Computed values

When Ag5CuSn2 (Pmm2) (-3% biaxial strain in the (010) plane) is calculated with vdW-DF-cx (remark: doubtful), the strain energy is 13.37 meV atom⁻¹.

We ran SevenNet-0 (machine-learned potential) on Al₂GaN₃ (P3m1) (+3% [0001] uniaxial strain, lateral dimensions fixed) and found that its strain energy is 11.53 meV atom⁻¹ and its stress along the uniaxial loading direction (positive for tension) is 10.98 GPa.

When GaInPSb (I4̄m2) is calculated with PBEsol (remark: doubtful: it includes the strain energy of another functional's geometry), the formation energy is -0.12 eV per atom.

When Ca₂InLiO₄ (P4/mmm) is calculated with MACE-MPA-0 (machine-learned potential), the single-crystal elastic constant C44 is 4.05 GPa.

We ran PET-OMat-S (machine-learned potential) on ordered MoS₁.₅Te₀.₅ (P3m1) (remark: doubtful: it includes the strain energy of another functional's geometry) and found that its formation energy is -0.66 eV per atom.

When kagome LuMn6Sn6 (P6/mmm) (no spin) is calculated with LDA (remark: doubtful: it includes the strain energy of another functional's geometry), the total energy relative to the ferromagnetically initialized calculation is 245.6 meV per Mn atom.

When copper monosulfide (P4₂/mmc) (at 10 GPa) is calculated with LDA (remark: without LO-TO splitting), the highest phonon wavenumber at q = 0 (without LO–TO splitting) is 407 cm-1. Experimentally, CuS (hexagonal, P63/mmc) has a highest zone-centre phonon of 474 cm⁻¹ (film, Raman spectroscopy).

We ran PBE on BeLa₂P₂Te (P6̄m2) and found that its theoretical E_gap is 1.37 eV.

We ran PBEsol on yttrium oxyorthogermanate (C2/c) (+2.4% biaxial (100) strain at constant perpendicular cell length) (remark: doubtful) and found that its hole effective mass (harmonic mean over directions) is 1.765 m_0.

When KLiN₂Sn (P4̄m2) (-0.5% equibiaxial strain in (100)) is calculated with PBEsol, the cell parameter along the c axis is 6.187 Å, the theoretical density is 3.795 g/cm3, the average nearest-neighbor distance is 2.236 Å, the minimum first-shell distance around Li is 2.098 Å, the maximum first-shell Li–neighbour separation r_max is 2.105 Å and the out-of-plane strain ε_⊥ for the (100) orientation is 0.244 %.

We ran PBE on TaAl (P4/mmm) (+1% uniaxial strain along [001]) and found that its frequency of the lowest Γ-point optical mode (negative values denote imaginary frequencies) is 203.2 cm-1.

When ordered SnS₀.₅Se₀.₅ (Pmn2₁) (+2% biaxial (010) strain at constant perpendicular cell length) is calculated with GLLB-SC, the theoretical E_gap is 1.55 eV.

We ran r2SCAN on KIn2CSb (P4mm) (+3% biaxial strain in the (001) plane, other dimensions held) (remark: doubtful) and found that its strain energy is 12.35 meV atom⁻¹.

We ran PET-OMat-S (machine-learned potential) on Ni₂RuSi₆ (I4/mmm) and found that its G_H is 36.06 GPa, its modulus of elasticity (Hill average) is 100.4 GPa, its single-crystal elastic constant C11 is 207.0 GPa, its single-crystal elastic constant C12 is 110.0 GPa, its single-crystal elastic constant C13 is 141.2 GPa and its single-crystal elastic constant C33 is 196.1 GPa.

We ran PET-OMat-S (machine-learned potential) on AlGa₂N₃ (C2/m) and found that its formation energy is -0.43 eV per atom.

When YLuO3 (R-3) (at 4.5 GPa) is calculated with PBEsol, the length of lattice vector a is 5.623 Å, the cell parameter along the c axis is 14.57 Å, the theoretical density is 7.789 g/cm3, the average nearest-neighbor distance is 2.157 Å and the average of the 6 shortest interatomic distances from the Lu site is 2.196 Å.

We ran PBEsol on LiBO2 (P21/c) and found that its theoretical E_gap is 5.52 eV. In experiments on it, the optical gap is 7.56 eV (vacuum-UV transmission cutoff).

When In4GaAl2P7 (R3m) (at 2 GPa) is calculated with SCAN, the CBM effective mass is 0.16 m_0.

When FeH₂MnO₄ (Pmc2₁) (at 4 GPa) is calculated with r2SCAN, the net spin moment is 0.12 μ_B/atom.

When beta-Si3N4 (P63/m) (started as P63/m) is calculated with SevenNet-l3i5 (machine-learned potential), the bulk modulus B_0 is 228 GPa. In experiments on Si3N4 (P63/m), the bulk modulus is 220 GPa (β, ceramic, isotropic polycrystal).

We ran HSE03 on a 2D sheet of gallium(II) selenide (at the lattice parameters of GaTe) and found that its theoretical E_gap is 0.91 eV.

We ran SevenNet-l3i5 (machine-learned potential) on BaNiSe₂ (R3̄m) and found that its formation energy is -0.79 eV per atom.

When Pb2SSe (P4/nmm) (-1.6% uniaxial strain along [001]) is calculated with PBEsol (remark: doubtful: the gap is so narrow that the bands may be crossed or inverted), the theoretical E_gap is 0.11 eV. In the lab, unstrained PbS0.5Se0.5 (alloy, Fm-3m) shows a band gap of 0.33 eV (300 K).

We ran PBE on MoO₈V₃ (Cm) (at 6 GPa) and found that its near-Fermi-level density of states (DOS, window half-width ≈ 0.4 eV) is 0.423 states/eV per atom.

We ran SevenNet-l3i5 (machine-learned potential) on Ge4S7Se (R3m) (remark: without LO-TO splitting) and found that its highest phonon wavenumber at q = 0 (without LO–TO splitting) is 320 cm-1.

We ran PBEsol on alpha-Ti (P63/mmc) and found that its theoretical E_gap is 0.00 eV. In the lab, it shows a band gap of 0 eV (a metal, no gap).

When Cd₃N (P6₃22) is calculated with PBE, the near-Fermi-level density of states (DOS, window half-width ≈ 0.2 eV) is 0.337 states/eV per atom.

When cubic perovskite calcium tin oxide is calculated with LDA, the bulk modulus B_0 is 178 GPa. Measurements on CaSnO3 (Pnma) find a bulk modulus of 162.6 GPa (single crystal, single-crystal X-ray diffraction under pressure).

We ran PET-MAD-S 1.6+D3(BJ) (machine-learned potential) on D019 GaTi₃ (P6₃/mmc) (-0.75% [112̄0] uniaxial strain) and found that its frequency of the lowest Γ-point optical mode (negative values denote imaginary frequencies) is 146.2 cm-1.

We ran LDA on GePtZr (F4̄3m) and found that its CBM effective mass is 1.13 m_0.

We ran MACE-MPA-0 (machine-learned potential) on Ni₃PtSi₄ (Pm) and found that its average volume per atom is 12.9 Å^3/atom.

When HfLi₈O₆ (R3̄) (at 2.5 GPa) is calculated with LAK, the hole effective mass (harmonic mean over directions) is 1.379 m_0.